Compound	Space group	System	Method	Remark	Result	observed
Co2 Ru1 Sb3 Zr3	I-4m2, No. 119	-	DFT (LDA)	-	net spin moment 0.00 Bohr magnetons per atom	-
NV⁻ in 3C-SiC with back C at (−2, −2, 0)% strain	-	-	PBE (216 sites)	-	D value 1180 MHz; rhombic zero-field splitting 214 MHz; isotropic ¹³C hyperfine coupling constant A_iso at C1 57.6 MHz; dipolar coupling constant b for ¹³C on site C1 28.3 MHz	-
elpasolite CLYC	-	-	r2SCAN+rVV10	-	self-trapped hole (STH) binding energy 0.67 eV; single-particle level of the hole polaron measured from the VBM 2.34 eV	-
Pd2 Th1	I4/mmm, No. 139	-	DFT (r2SCAN)	-	net spin moment 0.00 Bohr magnetons per atom	-
Ca1 Mo2 N3	R3m, No. 160	(0001) slab	r2SCAN+rVV10	-	surface energy per unit area 1.66 J/m^2	-
La1 Rh1 Sb1	Pnma, No. 62	-	DFT (r2SCAN)	-	mass per unit volume 8.56 g/cc; ΔE vs. competing phases -11 meV/atom; cohesive energy 5.06 eV/atom; DOS(E_F) 0.76 per eV per atom	-
Gd1 O1 Se1	I4/mmm, No. 139	-	DFT (r2SCAN)	-	ΔE vs. competing phases 44 meV/atom	-
Bi1 Cl6 Tl1	C2/m, No. 12	-	DD-RSH-CAM with spin-orbit coupling	-	calculated DD-RSH-CAM minimum direct gap minus fundamental gap 0.38 eV	-
Cs1 Ir2 P1 S1	I4mm, No. 107	(001) slab, another cut	DFT-PBE	-	surface energy per unit area 0.36 J/m^2	-
Al2 Be1 S4	Fd-3m, No. 227	-	r2SCAN+rVV10	-	net spin moment 0.00 Bohr magnetons per atom	-
Ac1 B1 Pd2	Cmcm, No. 63	-	DFT (r2SCAN)	-	net spin moment 0.00 Bohr magnetons per atom	-
titanium phosphide (TiP)	P63/mmc, No. 194	-	DFT-PBEsol	-	cell volume per atom 15.0 Å³ per atom	-
KBa4B3N6	R-3m	site: Ba2	r2SCAN+U ΔSCF estimate, scaled to measurement	-	predicted lowest 4f → 5d excitation energy of Eu²⁺ 2.35 eV	-
full-Heusler Ni2ZrSn	-	-	DFT (r2SCAN)	-	cell volume per atom 15.4 Å³ per atom	volume = 15.45 Å³/atom (diffraction)
LiScTe2	P-3m1	-	r2SCAN+rVV10	-	E_form -1.40 eV/atom	-
Al1 In1 O8 Sb2	C2/c, No. 15	ion: Mn4+	a hybrid's calculation of manganese's light (HSE06 ΔSCF on r2SCAN+U's structure, scaled to measurement)	-	Mn⁴⁺ ²E emission energy 1.80 eV	-
MnCl2	P-3m1	-	r2SCAN+U	the magnetic order is undecided	largest site-resolved magnetic moment 4.52 Bohr magnetons; spontaneous magnetization 0.80 T; E(lowest non-FM order) − E(FM) 0.0 meV per magnetic atom	-
Li1 P2 S6 Tl1	P312, No. 149	-	hybrid DFT (HSE06)	-	calculated direct band gap 1.59 eV	-
rock salt zirconium carbide	Fm-3m, No. 225	-	r2SCAN+rVV10	-	mass per unit volume 6.59 g/cc; ΔE vs. competing phases -70 meV/atom; cohesive energy 7.88 eV/atom; DOS(E_F) 0.13 per eV per atom	density = 6.7 g/cm³ (theoretical density), cohesive energy = 7.93 eV per atom (NaCl type)
zinc chloride (ZnCl2)	I-42d, No. 122	-	hybrid DFT (HSE06)	-	calculated band-gap energy 5.49 eV	-
SrY4Si4	Pmmn	-	DFT (r2SCAN)	-	E_form -0.76 eV/atom	-
As1 Au1 Ra1	P-6m2, No. 187	(11-20) slab	r2SCAN+rVV10	-	surface energy per unit area 0.79 J/m^2	-
Ge2 N3 Na1	Cc, No. 9	-	DFT (r2SCAN)	-	net spin moment 0.00 Bohr magnetons per atom	-
Al1 Ca1 Ge1 H1	R-3m, No. 166	(0001) slab	r2SCAN+rVV10	-	surface energy per unit area 0.59 J/m^2	-
Au1 La3 Mg3 Ni2	Pnma, No. 62	(120) slab, no spin	DFT (r2SCAN)	-	surface energy per unit area 0.93 J/m^2	-
Sr2SnF6	P4/nmm	-	r2SCAN+rVV10	-	E_form -3.66 eV/atom	-
Cd4Ge3Se10	C2	interstitial Ag	r2SCAN+rVV10	-	Ag–host binding energy for a single guest atom -0.67 eV; partial atomic volume of a single added Ag atom 24.4 Å^3; Δμ_tot of the cell upon incorporation of a single Ag atom 0.00 Bohr magnetons	-
Bi1 Cl6 La1	P-6, No. 174	-	hybrid DFT (HSE06)	-	calculated band-gap energy 4.30 eV	-
C1 N7 Ti5	P4/mmm, No. 123	-	DFT (r2SCAN)	-	mass per unit volume 4.38 g/cc; ΔE vs. competing phases 58 meV/atom; cohesive energy 6.40 eV/atom; DOS(E_F) 0.23 per eV per atom	-
GaN: GaN with 1 Al and 2 H added, and 1 Ga removed, in charge state +2, structure c8a7fa	-	-	PBEsol	-	energy relative to the initial configuration -0.23 eV	-
zinc (Zn)	P-3m1, No. 164	face: (0 0 1)	DFT (r2SCAN)	-	area-weighted mean surface energy from the Wulff construction 0.46 J/m^2; flatness of the Wulff construction 1.72; elongation of the equilibrium crystal habit 1; E_form (5 nm NP) 0.078 eV/atom; area fraction of {0001} facets in the Wulff shape 47 %	Zn (P63/mmc): mean surface energy = 0.83 J/m² (solid at melting point)
SiC: 4H-SiC with 2 O and 1 H added, structure 467d80	-	-	PBEsol	-	energy relative to the initial configuration 0.91 eV	-